First-principles data

[DFT-PBEsol] Nb₂Ta₅ (I4/mmm), ε_biax = -3% in the (001) plane: strain-induced change in total energy = 29.17 meV per atom, average in-plane normal stress (+ tensile, − compressive) = -8.740 GPa
[DFT-r2SCAN] NiHfGe (P2₁/m): minimum distance from Ni to any other atom = 2.396 Å
[EAM (force field)] CoAgAu5 (R3m): volume per atom = 16.1 Å^3/atom
[v2-sregTM] Ni₅PtFeMn (Amm2): magnetic moment per atom = 1.29 Bohr magnetons per atom
[PBEsol+SOC] L21 GaCo₂Zr, ε_biax = +1% in the (001) plane: calculated electronic band gap = 0.00 eV
[DFT-r2SCAN] AlGaInSb₃ (Cm): orientationally averaged effective hole mass (harmonic average) = 0.107 m_0
[PET-OMat-S (machine-learned potential)] Rh₈Fe₂ScZrMg₄ (I4/mmm): softest optical mode frequency at q = 0 (negative if unstable) = 107.9 1/cm
[DFT (LDA)] CdZnS2 (P3m1): orientationally averaged effective hole mass (harmonic average) = 0.436 m_0
[AM05] Mg3HfTi2Pd6 (Cmmm): mean density of states in a window of roughly ±0.4 eV centred on EF = 0.855 states/eV per atom
[DFT-r2SCAN] Rh6Pt (C2/m), -0.8% uniaxial strain along [010]: volume per atom = 13.9 Å^3/atom
[vdW-DF-cx] C₇Cl₉N (Fdd2) (remark: doubtful): average electron effective mass = 4.55 m_0
[HSE06+D3] alpha-oxygen, uniaxial ε_[010] = +2%, ε⊥ = 0 (remark: doubtful: a control may not isolate what it is meant to, or may not be quite as described): strain-induced change in total energy = 1.685 meV per atom, uniaxial stress (+ tensile, − compressive) = -0.006 GPa
[MACE-MPA-0 (machine-learned potential)] NbCrCN (C2/m): shear modulus (VRH average) = 84.41 GPa, Hill-averaged Young's modulus = 223.1 GPa, VRH Poisson's ratio = 0.322, aggregate compressional wave velocity VP = 6.621 km/s, transverse wave speed cT in a polycrystalline solid = 3.395 km/s, Debye characteristic temperature from elastic data = 531.1 K
[SevenNet-l3i5 (machine-learned potential)] Ce₂STeH₂ (P3̄m1): elastic tensor component C44 = 41.25 GPa, VRH Poisson's ratio = 0.288, aggregate compressional wave velocity VP = 4.255 km/s, transverse wave speed cT in a polycrystalline solid = 2.320 km/s, Debye characteristic temperature from elastic data = 289.3 K
[rVV10] C₆H₂Cl₂O₄ (P2₁/c), ε_biax = +2% in the (001) plane: volume per atom = 12.3 Å^3/atom [measured: unstrained C6H2Cl2O4 (P21/c): volume = 12.31 Å³/atom (100 K, diffraction)]
[DFT-PBEsol] MgPb₃Se₄ (I4/mmm): softest optical mode frequency at q = 0 (negative if unstable) = -63.19 1/cm, onset of the high-absorption region (α ≥ 10/μm) = 1.480 eV, R at 589 nm = 52.00 %, 589 nm refractive index = 5.282, k (589 nm) = 2.134, 193 nm refractive index = 1.426
[DFT-PBEsol] Bi₂PrZn₃ (P3̄m1), ε_biax = +2.4% in the (0001) plane: unit-cell parameter a = 5.034 Å, lattice parameter c = 6.325 Å, ρ_calc = 9.033 g/cc, mean nearest-neighbour distance = 2.996 Å, minimum first-shell distance around Zn = 2.913 Å, maximum distance from Zn to its first-shell neighbors = 3.405 Å
[DFT-r2SCAN] La2Pt2Pd4B (I4/mmm), +2% biaxial strain in the (001) plane, other dimensions held: mean nearest-neighbour distance = 2.398 Å, minimum first-shell distance around La = 3.066 Å, maximum distance from La to its first-shell neighbors = 3.095 Å
[DFT-HSE06] MgCN2 (P63/mmc): calculated electronic band gap = 4.94 eV
[PBEsol+DMFT] HfNi4S4 (I-42m): largest long-lived d-shell local moment in the paramagnetic state = 0.512 μB, largest instantaneous d-shell magnetic moment = 1.055 μB, quasiparticle mass renormalisation = 2.861
[DFT-HSE06] dicalcium aluminate (Immm): volume per atom = 17.6 Å^3/atom
[DFT-HSE06] ordered InAs₀.₂Sb₀.₈ (R3̄m), external pressure of 6 GPa: mean density of states in a window of roughly ±0.2 eV centred on EF = 0.459 states/eV per atom
[DFT-HSE06] In₄Ir (Im3̄m): mean density of states in a window of roughly ±0.2 eV centred on EF = 0.678 states/eV per atom
[PET-OMAD-S (machine-learned potential)] Y₃Sb₂Se (Immm): volume per atom = 26.7 Å^3/atom
[PET-MAD-S 1.6 (machine-learned potential)] SnCdAg₂S₂Se₂ (P1): E_form = -0.36 eV/atom
[rev-vdW-DF2] ordered Hf₀.₈Zr₀.₂S₀.₂Se₁.₈ (Cm): volume per atom = 24.6 Å^3/atom
[DFT-PBEsol] GaAgCl₃Br (P1) (remark: doubtful): orientationally averaged effective hole mass (harmonic average) = 2.970 m_0
[HSE06+D3(BJ)] C₁₁H₁₇NO₃ (P1), uniaxial [001] strain of +1.5% (remark: doubtful): orientationally averaged effective hole mass (harmonic average) = 6.025 m_0
[DFT-r2SCAN] RhN2 (Pnnm), +0.8% uniaxial strain along [010]: mean density of states in a window of roughly ±0.2 eV centred on EF = 0.524 states/eV per atom, strain-induced change in total energy = 0.977 meV per atom, uniaxial stress (+ tensile, − compressive) = 4.734 GPa
[TASK] ZrTiO4 (P-421m), +2% uniaxial strain along [001], other dimensions held: average electron effective mass = 4.34 m_0
[DFT-r2SCAN] TiAuTl2 (P4/mmm): mean density of states in a window of roughly ±0.2 eV centred on EF = 0.556 states/eV per atom, average Fermi velocity = 4.286 10⁵ m/s
[PET-OMat-S (machine-learned potential)] SnCuNi₂ (P4/mmm): shear modulus (VRH average) = 56.89 GPa, Hill-averaged Young's modulus = 151.1 GPa, elastic tensor component C11 = 209.3 GPa, elastic tensor component C12 = 104.6 GPa, elastic tensor component C13 = 125.3 GPa, elastic tensor component C33 = 191.9 GPa